formula & symmetry & case & method & result & expt. \\
\hline
Pd$_4$FePt$_3$ & I4/mmm, #139 & constrained to the Ni$_4$FePt$_3$ lattice & PBEsol & net magnetic moment 0.5 μB per atom & - \\
TaReS3Se & P3m1 & - & PBE+D3(BJ) & formation energy -0.7 eV per atom & - \\
Mn$_2$Ni$_4$InGa & R$\bar{3}$m, #166 & - & PET-OMat-S (machine-learned potential) & elastic constant C11 244.3 GPa; elastic constant C12 107.7 GPa; elastic constant C13 84.77 GPa; elastic constant C33 247.8 GPa; elastic constant C44 33.14 GPa & - \\
Mg$_3$La$_3$TlGa$_2$ & P$\bar{6}$, #174 & - & PBE & formation energy -0.4 eV per atom & - \\
TlAlPAs & Pmm2, #25 & - & LDA & volume 24 Å³ per atom & - \\
HfGeO$_4$ & P$\bar{4}$2$_1$m, #113 & biaxially strained by +2.4% in the (001) plane & WC & mean electron effective mass 0.39 electron masses & - \\
ordered Zr$_{0.5}$Ti$_{0.5}$O$_2$ & P2$_1$, #4 & +3% uniaxial deformation along [010] & LDA & longest distance from Zr to its first shell of neighbours 2.203 Å; mean transverse strain -1.282 % & - \\
Ru & - & - & PBE & volume 14 Å³ per atom & volume = 13.55 Å³/atom (diffraction) \\